With DFT (PBE), we obtain for Cl3CsCu2 (space group #63) (constrained to the CsCu2Br3 lattice) (remark: doubtful) a hole conductivity effective mass (directional harmonic mean) of 5.135 m_0.

Calculations on ZB indium monophosphide with AM05 yield a Poisson's ratio (Voigt–Reuss–Hill average) of 0.283, a Vickers hardness HV from an empirical formula of 4.967 GPa, a longitudinal sound speed in the polycrystalline material of 4.817 km s⁻¹, an isotropic aggregate VS of 2.651 km s⁻¹ and a Debye temperature from elastic constants of 297.5 K. In experiments on it, the Poisson's ratio is 0.36, the Knoop hardness is 5.4 GPa, the longitudinal speed of sound is 4.99 km/s, the transverse speed of sound is 3.1 km/s (zincblende, 300 K) and the Debye temperature is 420 K.